We ran HSE06 on monoclinic Cd₃Sn₃Se₂Te₄ [C2/m] (constrained to the Pb₃Sn₃Se₂Te₄ lattice) (remark: doubtful) and found that its calculated Eg is 0.30 eV.
When rhombohedral BaP₂B₂O₇ [R-3m] is calculated with r²SCAN+D3(BJ)-ATM, the calculated Eg is 4.53 eV.
When rhombohedral Al₄BAs₅ [R3m] is calculated with rev-vdW-DF2, the calculated Eg is 0.31 eV.
When In0.75Ga0.25As (alloy, F-43m) is measured, the band gap is 0.57 eV (12 K, band-to-band photoluminescence peak). When GaIn3As4 [Pmn21] is calculated with LAK, the calculated Eg is 0.72 eV.